PBE predicts that Ge1 Ni3 Pt1 Si3 [#6] has a lattice constant a of 5.340 angstrom, a b-axis length of 3.455 angstrom, a c-axis length of 5.833 angstrom, a density ρ of 8.149 g cm⁻³, an avg. NN distance rNN of 2.343 angstrom and a β angle of the conventional unit cell of 90.31 degrees.

PBE+D3(BJ) gives ordered GaSe0.125S0.875 [#156] (at a pressure of 2 GPa) a lattice constant a of 3.572 angstrom, a c-axis length of 30.04 angstrom, a density ρ of 4.307 g cm⁻³, an avg. NN distance rNN of 2.341 angstrom, a min. Ga–1NN distance of 2.330 angstrom and a longest Ga–neighbour distance in the first coordination sphere of 2.428 angstrom.

Measurements on EuTe (Fm-3m) find a = 6.598 Å (rock salt, bulk) and a density of 6.48 g/cm³. PBEsol gives EuTe [Fm-3m] a lattice constant a of 6.373 angstrom, a density ρ of 7.174 g cm⁻³, an avg. NN distance rNN of 3.186 angstrom, a min. Eu–1NN distance of 3.186 angstrom and a longest Eu–neighbour distance in the first coordination sphere of 3.186 angstrom.

PBEsol gives MoCrC2 [P-3m1] a lattice constant a of 2.805 angstrom, a c-axis length of 5.430 angstrom, a density ρ of 7.716 g cm⁻³ and an avg. NN distance rNN of 2.083 angstrom.

PBEsol predicts that Cu1 K1 O4 Sc2 [#12] (at a pressure of 2 GPa) has a lattice constant a of 12.96 angstrom, a b-axis length of 3.201 angstrom, a density ρ of 4.099 g cm⁻³, an avg. NN distance rNN of 1.991 angstrom, a min. Sc–1NN distance of 1.980 angstrom and a longest Sc–neighbour distance in the first coordination sphere of 2.172 angstrom.

PBE+U gives In1 Nb1 O6 V1 [#102] a lattice constant a of 4.765 angstrom and a c-axis length of 9.464 angstrom.

PBEsol predicts that Au1 Cs2 F6 Ti1 [#225] (at a pressure of 3 GPa) has a lattice constant a of 9.014 angstrom, a density ρ of 5.665 g cm⁻³, an avg. NN distance rNN of 2.215 angstrom and an Au-site bond length averaged over the 6 nearest neighbours of 2.637 angstrom.

rVV10 predicts that Mo1 S2 Se2 Ti1 [#156] (+4.5% (0001) biaxial strain) has a lattice constant a of 3.514 angstrom, a c-axis length of 12.28 angstrom, a density ρ of 4.628 g cm⁻³, an avg. NN distance rNN of 2.531 angstrom, a min. S–1NN distance of 2.459 angstrom and a longest S–neighbour distance in the first coordination sphere of 2.500 angstrom.

PBE gives ordered Sn0.2Si0.8 [#8] (+1% (010) biaxial strain) a lattice constant a of 13.49 angstrom, a b-axis length of 4.006 angstrom, a c-axis length of 9.953 angstrom, a density ρ of 3.275 g cm⁻³, an avg. NN distance rNN of 2.425 angstrom and a min. Sn–1NN distance of 2.571 angstrom.

PBEsol gives KLiS2 [P63/mmc] a lattice constant a of 4.254 angstrom, a c-axis length of 11.85 angstrom, a density ρ of 1.970 g cm⁻³ and an avg. NN distance rNN of 2.504 angstrom.

Experimentally, AgF (Fm-3m) has a = 4.93 Å (NaCl type) and a density of 7.076 g/cm³ (293 K). PBEsol gives NaCl-type AgF a lattice constant a of 4.880 angstrom, a density ρ of 7.253 g cm⁻³, an avg. NN distance rNN of 2.440 angstrom, a min. F–1NN distance of 2.440 angstrom and a longest F–neighbour distance in the first coordination sphere of 2.440 angstrom.

PBEsol predicts that Li2HfMoO6 [R3] (+0.8% biaxial strain in the (0001) plane) has a lattice constant a of 5.256 angstrom, a c-axis length of 14.06 angstrom, a density ρ of 5.689 g cm⁻³, an avg. NN distance rNN of 1.941 angstrom, a min. O–1NN distance of 1.829 angstrom and a longest O–neighbour distance in the first coordination sphere of 2.110 angstrom.

PBEsol predicts that Ag1 Bi1 Br5 Cs2 I1 [#107] (at a pressure of 2 GPa) has a lattice constant a of 7.765 angstrom, a c-axis length of 11.28 angstrom, a density ρ of 5.417 g cm⁻³, an avg. NN distance rNN of 2.948 angstrom, a min. Br–1NN distance of 2.658 angstrom and a longest Br–neighbour distance in the first coordination sphere of 2.822 angstrom.

In the lab, unstrained Ba1 Mn1 O3 (P63cm) shows a = 9.847, c = 4.808 Å (diffraction). In the lab, unstrained Ba1 Mn1 O3 (β, hexagonal, P63/mmc) shows a density of 6.11 g/cm³ (X-ray density). PBEsol gives Ba1 Mn1 O3 [#185] (ε_[0001] = +0.5%, uniaxial) a lattice constant a of 9.830 angstrom, a c-axis length of 4.917 angstrom, a density ρ of 5.819 g cm⁻³, an avg. NN distance rNN of 2.072 angstrom, a min. Ba–1NN distance of 2.773 angstrom and a longest Ba–neighbour distance in the first coordination sphere of 2.873 angstrom.

PBEsol predicts that Ba2 Hf1 O6 Pb1 [#123] has a lattice constant a of 4.211 angstrom, a c-axis length of 8.402 angstrom, a density ρ of 8.430 g cm⁻³, an avg. NN distance rNN of 2.255 angstrom, a min. Ba–1NN distance of 2.956 angstrom and a longest Ba–neighbour distance in the first coordination sphere of 2.992 angstrom.

PBE+U predicts that BaV2Ta2O9 [Cmc21] has a lattice constant a of 25.14 angstrom, a b-axis length of 5.657 angstrom and a c-axis length of 5.565 angstrom.